Compound; Symmetry; System; Method; Result; experiment
Ca3AuN; Pm-3m; -; r2SCAN; "a 4.806 Å; crystallographic density Dx 4.955 g/cm³; mean nearest-neighbour (NN) spacing 2.602 Å; shortest Ca nearest-neighbour distance 2.403 Å; d_max from Ca to its first coordination shell 2.403 Å"; a = 4.822 Å (diffraction)
ZnNbF6; #149; P = 15 GPa; r2SCAN; "a 4.620 Å; c-axis length 4.662 Å; crystallographic density Dx 5.245 g/cm³; mean nearest-neighbour (NN) spacing 1.954 Å; shortest Nb nearest-neighbour distance 1.954 Å; d_max from Nb to its first coordination shell 1.954 Å"; -
LaSc2Ni; P4/mmm; -; r2SCAN; "a 3.257 Å; c-axis length 8.609 Å; crystallographic density Dx 5.228 g/cm³; mean nearest-neighbour (NN) spacing 2.868 Å"; -
PbGe5; Cm; -; r2SCAN; "a 7.209 Å; b lattice parameter 4.162 Å; c-axis length 10.30 Å; crystallographic density Dx 6.130 g/cm³; mean nearest-neighbour (NN) spacing 2.501 Å; mean interatomic distance between lead and its 4 nearest neighbouring atoms 2.665 Å"; -
PbMg4S3Se2; #12; -; PBEsol; "a 12.81 Å; b lattice parameter 3.819 Å; c-axis length 9.514 Å; crystallographic density Dx 4.570 g/cm³; mean nearest-neighbour (NN) spacing 2.641 Å; angle between the a and c axes of the conventional cell 119.3 degrees"; -
SrCaMgPSb; #36; -; r2SCAN; "a 4.425 Å; b lattice parameter 16.86 Å; c-axis length 7.693 Å; crystallographic density Dx 3.527 g/cm³; mean nearest-neighbour (NN) spacing 2.804 Å; mean interatomic distance between antimony and its 8 nearest neighbouring atoms 3.191 Å"; -
RuPd5; P-62m; +3% uniaxial strain along [11-20]; r2SCAN; "a 4.745 Å; c-axis length 4.470 Å; crystallographic density Dx 11.83 g/cm³; mean nearest-neighbour (NN) spacing 2.693 Å; shortest Pd nearest-neighbour distance 2.660 Å; d_max from Pd to its first coordination shell 2.838 Å"; -
Al4AsS3; #139; uniaxially strained by +2.4% along [001]; r2SCAN; "a 5.146 Å; c-axis length 10.59 Å; crystallographic density Dx 3.306 g/cm³; mean nearest-neighbour (NN) spacing 2.573 Å; shortest S nearest-neighbour distance 2.573 Å; d_max from S to its first coordination shell 2.667 Å"; -
ZrWCoSi2; #119; ε_biax = +3% in the (110) plane; r2SCAN; "a 3.766 Å; c-axis length 11.20 Å; crystallographic density Dx 8.166 g/cm³; mean nearest-neighbour (NN) spacing 2.515 Å; shortest Zr nearest-neighbour distance 2.859 Å; d_max from Zr to its first coordination shell 2.974 Å"; -
MoN; P63/mmc; -; r2SCAN; "a 2.846 Å; c-axis length 11.39 Å; crystallographic density Dx 9.141 g/cm³; mean nearest-neighbour (NN) spacing 2.156 Å; shortest N nearest-neighbour distance 2.138 Å; d_max from N to its first coordination shell 2.211 Å"; MoN (phase not stated): density 9180 kg/m³
Mg2ZrO4; C2/m; -; r2SCAN; "a 10.93 Å; b lattice parameter 3.335 Å; c-axis length 5.147 Å; crystallographic density Dx 3.756 g/cm³; mean nearest-neighbour (NN) spacing 1.982 Å; angle between the a and c axes of the conventional cell 106.1 degrees"; -
ScAgO2; #194; P = 8 GPa; r2SCAN; "a 3.141 Å; c-axis length 12.30 Å; crystallographic density Dx 5.840 g/cm³; mean nearest-neighbour (NN) spacing 2.053 Å; shortest Ag nearest-neighbour distance 2.041 Å; d_max from Ag to its first coordination shell 2.041 Å"; -
BaZrN2; #129; P = 16 GPa; r2SCAN; "a 4.043 Å; c-axis length 7.942 Å; crystallographic density Dx 6.563 g/cm³; mean nearest-neighbour (NN) spacing 2.147 Å; shortest N nearest-neighbour distance 1.951 Å; d_max from N to its first coordination shell 2.146 Å"; BaZrN2 (P4/nmm) at ambient pressure: a = 4.161, c = 8.392 Å (powder, diffraction)
Ge3Si7; #160; -; HSE06; "a 3.894 Å; c-axis length 47.67 Å; crystallographic density Dx 3.298 g/cm³; mean nearest-neighbour (NN) spacing 2.366 Å; shortest Si nearest-neighbour distance 2.347 Å; d_max from Si to its first coordination shell 2.407 Å"; -
Ti3Mg2; #166; ε_biax = -2.4% in the (0001) plane; r2SCAN; "a 4.629 Å; c-axis length 14.82 Å; crystallographic density Dx 3.482 g/cm³; mean nearest-neighbour (NN) spacing 2.844 Å; shortest Ti nearest-neighbour distance 2.831 Å; d_max from Ti to its first coordination shell 3.016 Å"; -
Li2PtSb; #216; -; r2SCAN; "a 6.310 Å; crystallographic density Dx 8.744 g/cm³; mean nearest-neighbour (NN) spacing 2.732 Å"; -